{"compound": "TiP", "space_group": "P63/mmc", "system": "(11-20) surface, 5.2 Å film", "method": "PBEsol", "work function [eV]": 4.4}
{"compound": "NaLiBi2O6", "space_group": "R32", "method": "PBEsol", "remark": "doubtful", "mean clamped-ion dielectric constant": 7.101, "n_∞ (orientational average)": 2.665}
{"compound": "(11-20)-oriented CoAg surface", "space_group": "R-3m", "system": "8.0 Å thick film", "method": "PBE", "work function [eV]": 3.9}
{"compound": "ordered Ge0.7Sn0.1Si0.2", "space_group": "Imm2", "method": "GFN1-xTB (tight binding)", "bulk elastic modulus [GPa]": 72}
{"compound": "(110)-oriented PdNiSi2 surface", "space_group": "P4mm", "system": "9.1 Å thick film", "method": "PBEsol", "surface formation energy [J m-2]": 1.0}
{"compound": "ordered TiSi0.5Ge0.5", "space_group": "P-6m2", "method": "revPBE", "remark": "doubtful: it includes the strain energy of another functional's geometry", "E_f [eV per atom]": -0.4}
{"compound": "ZrWC", "space_group": "P3m1", "method": "PBEsol", "remark": "without LO-TO splitting", "top zone-centre optical mode [cm-1]": 632}
{"compound": "WSeTe", "space_group": "P63mc", "system": "freestanding sheet, thickness 1 layer", "method": "rev-vdW-DF2", "remark": "doubtful", "E_vac − E_CBM [eV]": 4.1}
{"compound": "NiSi2 (nickel disilicide)", "space_group": "Fm-3m", "system": "(110) slab, 9.6 Å thick film", "method": "r2SCAN", "D(E) averaged from about 0.2 eV below to about 0.2 eV above E_F [states/eV per atom]": 0.289}
{"compound": "(010)-oriented MoFeAl6 surface", "space_group": "C2/m", "system": "7.3 Å thick film", "method": "EAM (force field)", "surface formation energy [J m-2]": 1.2}
{"compound": "(100)-oriented WSnO4 surface", "space_group": "Cmmm", "system": "10.2 Å thick film", "method": "PBEsol", "D(E) averaged from about 0.2 eV below to about 0.2 eV above E_F [states/eV per atom]": 0.404}
{"compound": "RuPdSi4", "space_group": "R-3m", "system": "neutral point defect Vac_Pd, 24-atom simulation cell, with respect to the elemental phases", "method": "PBE", "ΔE_f [eV]": 2.0}
{"compound": "vacancy-ordered double perovskite cesium hexachlorotungstate(IV)", "method": "r2SCAN", "D(E) averaged from about 0.2 eV below to about 0.2 eV above E_F [states/eV per atom]": 1.478}
{"compound": "CsI3 (cesium triiodide)", "space_group": "Pnma", "system": "(001) slab, 10.5 Å thick film", "method": "PBEsol", "calculated band gap [eV]": 1.8, "experiment": "bulk CsI3 (Pnma): band gap = 1.79 eV (single crystal)"}
{"compound": "PbSiC2", "space_group": "R3m", "system": "(11-20) surface, 6.8 Å film", "method": "PBEsol", "surface formation energy [J m-2]": 0.6}
{"compound": "ScAl3C3", "space_group": "P63/mmc", "system": "neutral point defect Vac_C (5-fold site), calculated in a cell of 42 atoms", "method": "r2SCAN", "avg. 1NN radial relaxation around the defect (+ outward, − inward) [Å]": 0.012, "greatest distance moved by any host atom [Å]": 0.107}
{"compound": "MgSiN2 (magnesium silicon nitride)", "space_group": "P3m1", "system": "point defect Cu_Mg, substitution level 1/9", "method": "PBEsol", "calculated largest gap near E_F [eV]": 0.824, "calculated E_gap (HOMO-LUMO) [eV]": 0.000, "experiment": "undoped MgSiN2 (wurtzite-type superstructure, orthorhombic, Pna21): band gap = 5.6 eV (powder, X-ray absorption and emission spectroscopy)"}
{"compound": "Ge3Si", "space_group": "P63mc", "system": "P substituting for Ge (next to 4 Ge), 1 in 24", "method": "PBEsol", "substitution energy [eV]": 0.4}
{"compound": "InGa5Te6", "space_group": "Cm", "method": "r²SCAN+D3(BJ)", "E_f [eV per atom]": -0.4}
{"compound": "LaAlO3 (LAO)", "space_group": "I4/mcm", "system": "(100) slab, 10.8 Å thick film", "method": "PW91", "remark": "doubtful: it includes the strain energy of another functional's geometry", "surface formation energy [J m-2]": 1.2}
{"compound": "HfTi2C3", "space_group": "P-3m1", "method": "PBE", "V/N [A^3/atom]": 11}
{"compound": "PbGeCTe", "space_group": "R3m", "method": "rev-vdW-DF2", "unit cell dimension a [Å]": 3.308, "unit-cell edge length c [Å]": 27.44, "mass density [g/cm3]": 8.037, "avg. NN distance r_NN [Å]": 2.299, "mean interlayer distance [Å]": 9.147}
{"compound": "Si (silicon)", "method": "r2SCAN", "highest Γ-point phonon frequency of the simulation cell [cm-1]": 518.6}
{"compound": "HgZn3S2Te2", "space_group": "Cm", "system": "Br substituting for Te (next to 1 Hg and 3 Zn), 12.5% Br", "method": "WC", "calculated E_gap (HOMO-LUMO) [eV]": 0.000}